Computed values

N10 Ti9 (R-3m)
functional: r2SCAN
ρ_calc: 5.26 g cm⁻³
cohesive energy per atom: 6.50 eV atom⁻¹
DOS at E_F: 0.433 per eV per atom

In2 Te1 (Immm)
functional: PBEsol
E_form: 0.0 eV atom⁻¹
observed: In2 Te1 (phase not stated): formation enthalpy -19.1 kcal/mol (298 K)

Ge1 Ti1 (I41/amd)
functional: r2SCAN
net spin moment: 0.0 μ_B/atom

Cs1 S4 Si1 Y1 (P212121)
functional: HSE06
calculated minimum vertical gap between the valence and conduction bands: 3.98 eV

I1 La3 O6 Th1 (Cmcm)
functional: HSE06
calculated E_g: 3.9 eV

Ca2CuO3 (Immm)
functional: HSE06
net spin moment: 0.0 μ_B/atom

Ba3 Nb2 O11 Sc2 Sr1 (P4/mmm)
functional: r2SCAN
ρ_calc: 5.83 g cm⁻³
cohesive energy per atom: 6.43 eV atom⁻¹
DOS at E_F: 0.124 per eV per atom

Re1 Sc2 Si2 (P4/mbm)
functional: r2SCAN
E_form: -0.8 eV atom⁻¹

Ca3 Se2 Te1(010) surface (Pmmn)
functional: r2SCAN+rVV10
ionization potential (IP): 4.6 eV

NaOH·H2O (P21/c)
functional: r2SCAN
area-normalized exfoliation energy: 11.3 meV/Å^2

Y2PdGa (Imma)
functional: r2SCAN
net spin moment: 0.0 μ_B/atom

Al1 Ga1 N4 Si1 Zn1 (Pc)
functional: HSE06
E_form: -1.0 eV atom⁻¹

Bi1 C1 La3 (Pnma)
functional: r2SCAN
V/N: 29 Å³/atom

In3 Mn3 O12 Sb1 Ti1 (R3)
functional: r2SCAN+U
ferromagnetic stabilization energy relative to the lowest competing magnetic order: -14 meV per magnetic atom

Re3 Ru1 Ti5 (P3m1)
functional: r2SCAN
ρ_calc: 10.95 g cm⁻³
energy above the convex hull of competing phases: -5 meV/atom
cohesive energy per atom: 6.34 eV atom⁻¹
DOS at E_F: 0.62 per eV per atom

Er12 Os7 (P-3)
functional: r2SCAN
remark: 4f moments left out
net spin moment: 0.0 μ_B/atom

WO3 (Pnma)
functional: r2SCAN+rVV10
V/N: 12 Å³/atom
observed: WO3 (P21/c): volume 13.24 Å³/atom (diffraction)

Sn2O3 (tin sesquioxide) (Pca21)
functional: derived from HSE06, and from the study of doping limits (r2SCAN+rVV10, against HSE06's band edges)
energy span from the hole-doping limit to the electron-doping limit: 2.45 eV

C3 Mo2 Tc2 (C2/m)
functional: r2SCAN
rigidity modulus: 92 GPa
E-modulus: 241 GPa

C2 Ta1 Ti1 (P63/mmc), H at an interstitial site (H_i)
functional: r2SCAN
net cell magnetic moment change ΔM for one added H atom: 0.00 Bohr magnetons

B2 Cs2 Ga2 O7 (P321)
functional: r2SCAN
net spin moment: 0.0 μ_B/atom

B6 Br1 Cs2 K1 O10 (Cm)
functional: r2SCAN
rigidity modulus: 36 GPa
E-modulus: 92 GPa

calcium ferrite-type MgAl2O4 (Pnma)
functional: HSE06
V/N: 9 Å³/atom
observed: MgAl2O4 (Fd-3m): volume 9.42 Å³/atom (diffraction)

Sc5Se6 (C2/m)
functional: r2SCAN
K_0: 72 GPa

Hg8GaGe2AsTe16 (P-4), (111) surface
functional: r2SCAN+rVV10
surface formation energy: 0.4 J m⁻²

YZrRe3Os (P-6m2), (11-20) surface
functional: r2SCAN
surface formation energy: 2.6 J m⁻²

Al2 Cs1 Li1 Se2 Te2 (C2/m)
functional: r2SCAN+rVV10
K_0: 16 GPa

Ge2 Ho3 Ni6 (Im-3m), C at an interstitial site (C_i)
functional: r2SCAN
remark: 4f moments left out
binding energy of a single interstitial C atom: 0.43 eV
ΔV_rel(C_i): -0.5 Å³
net cell magnetic moment change ΔM for one added C atom: 0.00 Bohr magnetons

La1 O3 (P-4m2)
functional: r2SCAN
V/N: 14 Å³/atom

Bi1 F5 O3 Zn3 (P21/m)
functional: r2SCAN+rVV10
K_0: 124 GPa

Al1 Fe2 Ir4 Mg1(112) surface (P4/mmm)
functional: r2SCAN
E_vac − E_F: 4.8 eV

Ge1 S2 Sr4 (I41/amd)
functional: HSE06
calculated minimum vertical gap between the valence and conduction bands: 0.87 eV
bandgap calculated with spin–orbit coupling (SOC): 0.85 eV